Calculated properties

We ran r2SCAN on Zn2Sn2AsSb3 (C2, no. 5) and found that its mean distance from Sb to its 4 nearest neighbours is 2.735 Å.

We ran HSE06 on YGaAl2N4 (P-42m, no. 111) (on the lattice of InGaAl2N4) and found that its calculated band gap is 3.38 eV.

We ran LDA (VWN) on TiRu2 (Fd-3m, no. 227) and found that its density of states within about 0.2 eV of the Fermi level is 1.235 states/eV per atom.

We ran PET-OMAD-S (machine-learned potential) on SrYAgSe3 (Cmcm) and found that its bulk modulus is 47 GPa.

We ran PBE0 on Cs2AgRhF6 (Fm-3m) and found that its calculated smallest direct gap is 4.394 eV.

When PbHgTeSe (Cm, no. 8) is calculated with r2SCAN (remark: without LO-TO splitting), the top optical phonon is 164 cm-1.

We ran HSE06 on CaFeO3 (Pm-3m) (on the lattice of BaFeO3) and found that its density of states within about 0.2 eV of the Fermi level is 0.086 states/eV per atom, its spin polarisation near the Fermi level is 99.45 % and its largest spin moment on one atom is 3.760 μB. In the lab, CaFeO3 (Pnma) shows an ordered moment of 3.5 μB (for Fe, the larger of two Fe moments, in a spiral model, at 15 K, by neutron diffraction, on a powder).

We ran HSE12+SOC on ScGe2SbSe5 (Cm, no. 8) (remark: doubtful) and found that its calculated band gap is 1.11 eV.

When LaCu2Si (R-3m, no. 166) (on the lattice of LaNi2Si) is calculated with HSE06 (remark: without LO-TO splitting), the top optical phonon is 367 cm-1.

When Mg2ScCu (F-43m, no. 216) is calculated with MACE-MPA-0 (machine-learned potential), the longitudinal speed of sound in a polycrystal is 5.317 km/s, the transverse speed of sound in a polycrystal is 2.981 km/s and the elastic Debye temperature is 370.3 K.

We ran PBEsol on AuAgIn3Sn (Pmm2, no. 25) (at 3 GPa) and found that its calculated band gap is 0.00 eV.

When YHf2Rh3 (P4/mmm, no. 123) is calculated with r2SCAN, the lowest optical phonon at the zone centre (negative if imaginary) is 52.77 cm⁻¹.

When ordered ZrTe0.75Se0.25 (I4mm, no. 107) is calculated with PBEsol, the bulk modulus is 65 GPa.

We ran HSE06 on Hg5S2SeTe2 (R3m, no. 160) and found that its calculated band gap is 0.00 eV.

We ran G0W0+BSE on Al2TeSe4 (I4/m, no. 87) (-1% uniaxial strain along [110]) and found that its refractive index at 589 nm with excitons is 3.104.

When CaZnO2 (P3121, no. 152) is calculated with MACE-MPA-0 (machine-learned potential) (remark: without LO-TO splitting), the top optical phonon is 558 cm-1.

We ran r2SCAN on Ba2RuAlO6 (Fm-3m, no. 225) (+3% shear strain between [110] and [001]) (remark: not the ground state) and found that its largest spin moment on one atom is 1.687 μB, its energy relative to the unstrained cell is 4.610 meV/atom and its shear stress is 3.998 GPa.

We ran PET-OMAD-S (machine-learned potential) on Pd3Zn (Pm-3m, no. 221) (+0.75% biaxial strain in the (001) plane) and found that its volume is 14.2 Å³/atom.

We ran HSE12 on MgAgAs-type ErPtSb and found that its net moment is 1.00 μB/atom.

When SrZn2P (I-4m2) is calculated with PET-OMat-S (machine-learned potential) (remark: without LO-TO splitting), the top optical phonon is 248 cm-1.

We ran DSH on YHAt2 (P63/mmc, no. 194) and found that its calculated smallest direct gap is 4.111 eV.

We ran r2SCAN on YTiAl4 (F-43m, no. 216) and found that its phonon-limited resistivity at 300 K is 17.5 μΩ cm.

We ran r2SCANh on Li2CdSnTe4 (I-42m) and found that its calculated smallest direct gap is 1.696 eV.

When ordered Ge0.25Si0.75 (P-4m2, no. 115) (+0.8% uniaxial strain along [100]) is calculated with PBEsol, the volume is 20.7 Å³/atom.